Simulation summary

According to PET-OMAD-S (machine-learned potential), Pb2MoWO8 in I-4 has a bulk elastic modulus of 70 GPa. At the DFT-PBE level, MgCuAl2 in Cmcm (remark: doubtful: it includes the strain energy of another functional's geometry) shows an E_f of -0.14 eV per atom. Experimentally, it has a formation enthalpy of -63.3 kJ/mol. At the SevenNet-l3i5+D3(BJ) (machine-learned potential) level, tetragonal Sr2TiMnO6 in P4/mmm (remark: not the ground state) shows a bulk elastic modulus of 135 GPa. According to MACE-MPA-0 (machine-learned potential), a neutral missing silicon atom (site 3 of 3) in orthorhombic GeSi3O8 in Pmmm (36-atom host supercell, chemical potentials taken from the elemental phases) has a formation energy E_f of 13.24 eV. At the DFT-PBEsol level, rhombohedral K4ZnP2 in R-3m (+3% biaxial strain in the (0001) plane, indexed on the ordered cell) shows a unit-cell parameter a of 5.745 angstrom and a lattice parameter c of 25.66 angstrom. As measured, unstrained K4ZnP2 (R-3m) has a = 5.664 Å (single crystal, single-crystal X-ray diffraction). At the DFT (LDA) level, orthorhombic CoNi4AlSi4 in Cmmm (remark: doubtful: it includes the strain energy of another functional's geometry) shows a formation energy referenced to the Cmmm phases of CoNi4Al5 and CoNi4Si5 of -20.93 meV atom⁻¹. At the DFT-r2SCAN level, fcc Ir in Fm-3m shows a unit-cell parameter a of 3.853 angstrom, a ρ of 22.31 g/cc, a mean nearest-neighbour distance of 2.725 angstrom and a min. internuclear distance of 2.725 angstrom. In the lab, it shows a = 3.839 Å (293 K) and a density of 22420 kg/m³, or 22.42 g/cm³ (fcc, 290 K). According to HSE06@PBE, the (10-10) surface of wurtzite BeO in P63mc (7.0 Å film) has an electron affinity of 1.15 eV. Experiment gives BeO (P63mc) an electron affinity of 1.5 eV. According to DFT-r2SCAN, the (11-20) rhombohedral LaY surface in R3m (slab thickness = 7.4 Å) has a mean density of states in a window of roughly ±0.2 eV centred on EF of 1.500 states/eV per atom. At the DFT-PBEsol level, the (11-20) surface of MgCdSSe in P3m1 (6.2 Å film) shows an electron affinity of 3.69 eV. At the HSE06@PBE level, a neutral missing oxygen atom in ringwoodite (Mg2SiO4) (28 atoms per supercell) shows a theoretical max. energy gap near EF of 3.594 eV and a theoretical HOMO-LUMO gap of 3.594 eV. In the lab, undoped Mg2SiO4 (forsterite, Pnma) shows a band gap of 7.8 eV. According to DFT-r2SCAN, the (11-20) hexagonal FeCo3 surface in P-6m2 (slab thickness = 7.4 Å) (remark: doubtful: it includes the strain energy of another functional's geometry) has a γ_surf of 2.21 J/m^2. At the DFT-PBEsol level, rhombohedral MgZnO2 in R3m shows an average volume per atom of 11.8 Å^3/atom. At the DFT-PBE level, the (11-20) rhombohedral RhCo surface in R-3m (slab thickness = 6.6 Å) shows a magnetization M of 1.36 μB/atom. At the DFT-PBE level, the (11-20) rhombohedral Al2NP surface in R3m (slab thickness = 5.2 Å) shows an electron affinity of 4.36 eV. According to DFT (LDA), a two-dimensional structure of orthorhombic Ge2SSe in Pmc21 (1 monolayer) has an ionization potential of 4.89 eV. In the lab, Ge2SSe (alloy, Pnma) shows an ionisation energy of 5.6 eV (XPS). According to DFT-PBE, rhombohedral CdTl3InAs4Se in R3m has an E_f of -0.08 eV per atom. At the DFT-PBEsol level, germanium at the tin position in beta-Sn3N4 in P63/m (1 out of 12) shows a unit-cell parameter a of 8.752 angstrom, a lattice parameter c of 3.405 angstrom, an average distance from the dopant site to its 4 nearest neighbors of 1.870 angstrom and an atomic volume change ΔΩ/Ω0 of -2.800 %. At the DFT-PBE level, Al substituting for Pb in PbSi2N4 in I-42d (1 in 4) (remark: doubtful) shows a cell spin magnetic moment of 1.001 μ_B. According to DFT (LDA), iodine at the sulfur position (next to 3 In) in rhombohedral InGaSSe in R3m (1 out of 8) (remark: doubtful: it includes the strain energy of another functional's geometry) has a substitutional energy of 1.19 eV. According to DFT (LDA), the (11-20) surface of AlBAs2 in R3m (9.1 Å film) has a γ_surf of 0.76 J/m^2. At the DFT (LDA) level, the (100) surface of ThPt2Si2 in P4/nmm (4.3 Å film) shows a workfunction of 4.53 eV. According to optB86b-vdW, a two-dimensional structure of rhombohedral BiAsSeTe2 in R3m (1 monolayer) has an electron affinity of 4.55 eV. At the DFT-r2SCAN level, the (010) monoclinic Sn2Ge3SeTe4 surface in Cm (slab thickness = 4.2 Å) (remark: doubtful: the k-mesh, or the interpolation on it, may be too coarse) shows an ionization potential of 4.58 eV. According to LAK, MgMn6Al2GaAs3 in P-6m2 has a mean density of states in a window of roughly ±0.4 eV centred on EF of 0.475 states/eV per atom, a spin polarization near the Fermi level of -15.79 % and a highest spin magnetic moment among all atomic sites of 2.691 μ_B. At the HSE06@PBE level, the (10-10) surface of wurtzite SiGe in P63mc (13.6 Å film, hydrogen-capped) shows an electron affinity of 3.36 eV. At the DFT-r2SCAN level, the (10-10) wurtzite SiC surface (film thickness: 5.3 Å, termination: H) shows a z_max − z_min of the non-H nuclei in the slab of 3.503 angstrom and a smallest separation between two non-hydrogen atoms of 1.869 angstrom. According to DFT-PBE, B2 ScAg in Pm-3m has an average volume per atom of 20.3 Å^3/atom. As measured, ScAg (Pm-3m) has a volume of 19.86 Å³/atom (diffraction). At the PBE+D3(BJ) level, trigonal WSSe in P-3m1 shows a mh* (harmonic average over directions) of 0.754 m0. According to DFT (LDA), the (001) surface of NaLaO2 in I41/amd (14.2 Å film) (remark: doubtful: it includes the strain energy of another functional's geometry) has a γ_surf of 0.58 J/m^2. At the HSE06@PBE level, the (11-20) surface of InAlPAs in R3m (8.1 Å film) shows a theoretical VBM–CBM gap of 1.93 eV. At the vdW-DF-C09 level, Nb substituting for Sn (next to 2 S and 4 Se) in SnSSe in C2/m (12.5% Nb) (remark: doubtful: the moment doesn't fit the electron count, so bands are partly filled on this k-mesh) shows a cell spin magnetic moment of 0.550 μ_B and a highest spin magnetic moment among all atomic sites of 0.257 μ_B.